Simulation summary

r2SCAN meta-GGA gives YAlGa2N4 (I-4) (-1.6% uniaxial strain along [001]) a lattice parameter a of 4.723 Å, a lattice parameter c of 9.025 Å, a density ρ of 5.138 g/cm³, an average nearest-neighbor distance ⟨dNN⟩ of 1.969 Å, a min. N–1NN distance of 1.915 Å and a maximum first-shell bond length around nitrogen of 2.218 Å. DFT (PBEsol) predicts that HgZnS2 (P3m1) (at 2 GPa) has a lattice parameter a of 3.904 Å, a lattice parameter c of 6.539 Å, a density ρ of 6.352 g/cm³, an average nearest-neighbor distance ⟨dNN⟩ of 2.355 Å, a min. S–1NN distance of 2.291 Å and a maximum first-shell bond length around sulfur of 2.501 Å. DFT (PBEsol) gives Ni4SiGe3 (Pm) (-1.6% biaxial strain in the (100) plane) a lattice parameter a of 5.356 Å, a length of lattice vector b of 3.378 Å, a lattice parameter c of 5.584 Å, a density ρ of 7.903 g/cm³, an average nearest-neighbor distance ⟨dNN⟩ of 2.307 Å and a min. Si–1NN distance of 2.257 Å. r2SCAN meta-GGA gives Ba2BiTaO6 (P4/mmm) (at 2.5 GPa) a lattice parameter a of 4.266 Å, a lattice parameter c of 8.571 Å, a density ρ of 8.099 g/cm³, an average nearest-neighbor distance ⟨dNN⟩ of 2.243 Å, a min. Bi–1NN distance of 2.133 Å and a maximum first-shell bond length around bismuth of 2.366 Å. DFT (PBEsol) gives SrPbTi2O6 (I-42m) (+4.5% biaxial strain in the (001) plane) a lattice parameter a of 5.766 Å, a lattice parameter c of 7.618 Å, a density ρ of 6.380 g/cm³, an average nearest-neighbor distance ⟨dNN⟩ of 2.135 Å, a min. O–1NN distance of 1.905 Å and a maximum first-shell bond length around oxygen of 2.039 Å. DFT (PBEsol) predicts that W2Ti2Si3Ge (Pmm2) (+2% biaxial strain in the (010) plane) has a lattice parameter a of 3.102 Å, a length of lattice vector b of 7.900 Å, a lattice parameter c of 4.876 Å, a density ρ of 8.620 g/cm³, an average nearest-neighbor distance ⟨dNN⟩ of 2.599 Å and a min. Ti–1NN distance of 2.599 Å. DFT (PBE) predicts that SrZrPd4Ga4 (P4mm) (-1.5% biaxial strain in the (001) plane) has a lattice parameter a of 4.121 Å, a lattice parameter c of 11.03 Å, a density ρ of 7.835 g/cm³, an average nearest-neighbor distance ⟨dNN⟩ of 2.621 Å, a min. Sr–1NN distance of 3.180 Å and a maximum first-shell bond length around strontium of 3.560 Å. DFT (PBEsol) predicts that ZrGeSi (C2/c) (-1.2% uniaxial strain along [001]) has a lattice parameter a of 5.133 Å, a length of lattice vector b of 8.761 Å, a lattice parameter c of 5.133 Å, a density ρ of 6.323 g/cm³, an average nearest-neighbor distance ⟨dNN⟩ of 2.667 Å and a min. Ge–1NN distance of 2.649 Å. r2SCAN meta-GGA gives Hg4SSe3 (P3m1) (+2.4% biaxial strain in the (0001) plane) a lattice parameter a of 4.436 Å, a lattice parameter c of 13.90 Å, a density ρ of 7.512 g/cm³, an average nearest-neighbor distance ⟨dNN⟩ of 2.664 Å, a min. Hg–1NN distance of 2.595 Å and a maximum first-shell bond length around mercury of 2.709 Å. DFT (PBEsol) predicts that TlInSeTe (Ima2) (+2% biaxial strain in the (010) plane) has a lattice parameter a of 7.074 Å, a length of lattice vector b of 8.076 Å, a lattice parameter c of 8.368 Å, a density ρ of 7.305 g/cm³, an average nearest-neighbor distance ⟨dNN⟩ of 2.887 Å and a min. Tl–1NN distance of 3.462 Å. DFT (PBE) gives parkerite-type Pd3Bi2Se2 a lattice parameter a of 11.96 Å, a length of lattice vector b of 8.569 Å, a lattice parameter c of 8.535 Å, a density ρ of 9.361 g/cm³, an average nearest-neighbor distance ⟨dNN⟩ of 2.593 Å and an interaxial angle β in the conventional cell of 133.4 deg. In the lab, Pd3Bi2Se2 (C2/m) shows a = 11.748, b = 8.433, c = 8.422 Å (293 K, X-ray powder diffraction, on the paper's own axes). DFT (PBEsol) predicts that Au5Ga (R32) (+1% biaxial strain in the (11-20) plane) has a lattice parameter a of 5.012 Å, a lattice parameter c of 14.16 Å, a density ρ of 17.28 g/cm³, an average nearest-neighbor distance ⟨dNN⟩ of 2.845 Å, a min. Ga–1NN distance of 2.839 Å and a maximum first-shell bond length around gallium of 2.932 Å.